Computed values

In3ICl2 in Cmcm; r2SCAN+rVV10; calculated bandgap 1.1 eV
magnesium metaniobate (MgNb2O6) in R3; r2SCAN; ω_max(Γ) without LO-TO splitting 907 cm⁻¹; position of the strongest Raman peak between 120 and 400 cm⁻¹ 177 cm⁻¹; scattering efficiency S of the strongest band at Raman shifts from 120 to 400 cm⁻¹ 825.9 10⁻⁹ per cm and steradian; total Raman dS/dΩ (non-LO modes, 120–400 cm⁻¹) 3132.6 10⁻⁹ per cm and steradian; area of the dominant Raman band in the 120–400 cm⁻¹ window normalised to the whole-spectrum area 16 %; vs expt.: MgNb2O6 (Pbcn): highest zone-centre phonon = 906.8 cm⁻¹ (powder, doped, Raman)
Na2SrC2O6 in P1; r2SCAN, of the electrons alone, at long wavelengths; refractive index (RI) 1.539; optical anisotropy Δn 0.140
SnZr2Sc in P4/mmm; r2SCAN; mean atomic volume 22 A^3/atom
lithium aluminum tetrabromide (LiAlBr4) in P2_1/m; r2SCAN; ω_max(Γ) without LO-TO splitting 420 cm⁻¹; position of the strongest Raman peak between 120 and 400 cm⁻¹ 209 cm⁻¹; scattering efficiency S of the strongest band at Raman shifts from 120 to 400 cm⁻¹ 141.4 10⁻⁹ per cm and steradian; total Raman dS/dΩ (non-LO modes, 120–400 cm⁻¹) 204.3 10⁻⁹ per cm and steradian; area of the dominant Raman band in the 120–400 cm⁻¹ window normalised to the whole-spectrum area 44 %
Hf3MgS6 in C2/m; PBEsol; mean atomic volume 20 A^3/atom
FePSe in P2_1/c; r2SCAN; enthalpy of formation -0.4 eV per atom
KCs2AsO4 in Imm2; r2SCAN (remark: without LO-TO splitting); highest-frequency Γ mode without LO–TO splitting 809 cm⁻¹
Ga4ZnFeSc in P4/mmm; r2SCAN; energy relative to competing phases 6 meV/atom; total DOS at the Fermi energy 0.42 per eV per atom
WNbCsO6 in P2_12_12_1; r2SCAN (remark: without LO-TO splitting); highest-frequency Γ mode without LO–TO splitting 968 cm⁻¹
Cs2GeO3 in Cmce; r2SCAN+rVV10; magnetic moment 0.0 Bohr magnetons per atom
ZnAl2GeN4 in I-4; r2SCAN+rVV10; magnetic moment 0.0 Bohr magnetons per atom